DFT-PBEsol run on AlPd2ScSr in I-4m2, gallium atom occupying an aluminum lattice site (Ga_Al), sublattice concentration 1/5 finished: substitution energy = -0.04 eV
rev-vdW-DF2 run on Nb3TiC2N2 in I4/mmm, neutral vacant niobium site (Va_Nb) (next to 4 C and 2 N), 32-site supercell, all Δμ = 0 relative to the elemental phases (remark: doubtful: it includes the strain energy of another functional's geometry) finished: formation energy = 3.62 eV
hybrid DFT (HSE06) run on Pt8Ag in P-31m finished: computed band gap = 0.00 eV
DFT (LDA) run on TiHf2Se3Te3 in P3m1 (remark: doubtful) finished: density of states within about 0.4 eV of the Fermi level = 0.303 states/eV per atom
DFT (r2SCAN) run on CaY2Al9 in R-3m, W substituting for Ca, 1 in 4 (remark: doubtful: the result may have an error that comes from the set-up or the analysis) finished: mean distance from the doped site to its 20 nearest neighbours = 3.470 Å
MACE-MPA-0 (machine-learned potential) run on beta-CrRbCl3 in C2/m (remark: not the ground state) finished: formation energy = -1.49 eV per atom
SCAN+rVV10 run on hexagonal W2N3, phosphorus atom occupying a nitrogen lattice site (P_N) (3-fold site), sublattice concentration 1/24 finished: density of states within about 0.4 eV of the Fermi level = 0.318 states/eV per atom
GLLB-SC run on tetragonal zircon VBiO4, yttrium atom occupying a bismuth lattice site (Y_Bi), sublattice concentration 1/6 finished: computed widest gap near the Fermi level = 3.738 eV, computed gap between filled and empty levels = 3.738 eV
DFT (r2SCAN) run on Mo10Zr10B2C13 in P-1, closely spaced impurity pair (remark: doubtful: the cells may differ in a second way, such as a distortion that only some of them made, so their differences needn't come from the stated change) finished: interaction energy of the pair (negative for attraction) = -0.005 eV
r²SCAN-L run on CuHfSi2 (100) in P4/nmm, 5.5 Å thick film finished: work function = 4.34 eV
AM05 run on GaRh5Mg2B2 in P4/mbm finished: density of states within about 0.4 eV of the Fermi level = 0.291 states/eV per atom
DFT (r2SCAN) run on Al8Ge in I4/mmm, neutral vacant aluminum site (Va_Al) (next to 10 Al and 2 Ge), 27 atoms per supercell finished: mean outward shift of the defect site's first shell of neighbours = -0.031 Å, largest shift of a host atom = 0.078 Å
hybrid DFT (HSE06) run on 2H-SnS2 in P-3m1, Ag substituting for Sn, 1 in 9 finished: computed widest gap near the Fermi level = 0.814 eV, computed gap between filled and empty levels = 0.000 eV, net spin moment of the cell = 1 μB, largest spin moment on one atom = 0.191 μB [measured: undoped SnS2 (hexagonal, P-3m1): band gap = 2.3 eV]
r²SCAN+rVV10 run on BiMnCuSe3 in P21/m (remark: not the ground state; doubtful: it includes the strain energy of another functional's geometry) finished: formation energy = -0.47 eV per atom
HSE06+D3(BJ) run on Ta4BiS7 in Cm, middle pair finished: density of states within about 0.4 eV of the Fermi level = 0.406 states/eV per atom
BEEF-vdW run on Zn4Ni2Ir in I4/mmm, manganese atom occupying an iridium lattice site (Mn_Ir), sublattice concentration 1/4 finished: substitution energy = 1.24 eV
hybrid DFT (HSE06) run on PbClBr in Pnma, Sn substituting for Pb, 1 in 8 finished: substitution energy = 0.64 eV
rMS-RPBEl run on RuY8 in P-62m, neutral interstitial helium atom (He_i), 27 atoms per supercell finished: density of states within about 0.4 eV of the Fermi level = 1.210 states/eV per atom
DFT-PBEsol run on Mn2CoIn in F-43m (remark: doubtful) finished: lattice constant a = 5.960 Å [measured: a = 6.142 Å (polycrystal, powder XRD)]
MACE-MPA-0 (machine-learned potential) run on La4Mg4N4S3O in Cm finished: formation energy = -1.45 eV per atom
optB86b-vdW run on Ag3Te in P63/mmc finished: computed band gap = 0.00 eV
DFT-PBEsol run on Ga2Al3N5 in C2/m, C substituting for N (site 2 of 3), 1 in 20 finished: computed widest gap near the Fermi level = 2.054 eV, computed gap between filled and empty levels = 0.000 eV [measured: Ga2Al3N5 (alloy, P63mc): band gap = 5.0 eV (film, 10 K, band-edge photoluminescence peak)]
DFT (r2SCAN) run on ZrRuIrAl in F-43m, Co substituting for Ru, 1 in 8 finished: net spin moment of the cell = 1.071 μB, largest spin moment on one atom = 1.429 μB
PET-OMat-S (machine-learned potential) run on Fe8Mn (110) in I4/mmm, 11.8 Å thick film finished: surface energy = 2.58 J/m²
HISS run on NbTlOF4 (100) in C2, 13.9 Å thick film (remark: doubtful: it includes the strain energy of another functional's geometry) finished: surface energy = 0.10 J/m²
DFT-PBEsol run on Al4GaB3P8 in Cm, neutral vacant phosphorus site (Va_P) (site 5 of 6), 32-site supercell, all Δμ = 0 relative to the elemental phases finished: formation energy = 1.96 eV
DFT-PBEsol run on ZrMgN2 in R-3m finished: computed band gap = 0.99 eV
DFT (r2SCAN) run on IrBa2O3 in Immm finished: formation energy = -2.12 eV per atom
BEEF-vdW run on Pt2Ni5Ga2 in C2/m, (110) surface, 13.5 Å film (remark: doubtful: it includes the strain energy of another functional's geometry) finished: surface energy = 1.87 J/m²
hybrid DFT (HSE06) run on Cd3S2Se (10-10) in P63mc, 7.3 Å thick film finished: mean distance to the nearest neighbour = 2.504 Å, distance between the film's outermost nuclei = 5.516 Å, shortest distance between two atoms = 2.425 Å
DFT (r2SCAN) run on GeBi4STe6 in P-3m1, tin atom occupying a bismuth lattice site (Sn_Bi) (next to 6 Te), sublattice concentration 1/12 (remark: doubtful: it includes the strain energy of another functional's geometry) finished: substitution energy = 0.26 eV
SevenNet-l3i5 (machine-learned potential) run on CrRh3 in Pm-3m, (111) surface, 6.5 Å film finished: surface energy = 1.86 J/m²